{"formula": "PbAsO3Br", "sg": "R-3", "xc": "HSE06+D3", "volume [Å3/atom]": 18}
{"formula": "GaCuCl4", "sg": "C2221", "xc": "r2SCAN", "volume [Å3/atom]": 25, "measured": "GaCuCl4 (P-42c): volume 24.90 Å³/atom (288 K, diffraction)"}
{"formula": "WMoC2", "sg": "P-6m2", "xc": "r2SCAN", "volume [Å3/atom]": 10}
{"formula": "tin tetrafluoride", "sg": "I41/amd", "xc": "r2SCAN+rVV10", "volume [Å3/atom]": 12, "measured": "SnF4 (I4/mmm): volume 13.01 Å³/atom (diffraction)"}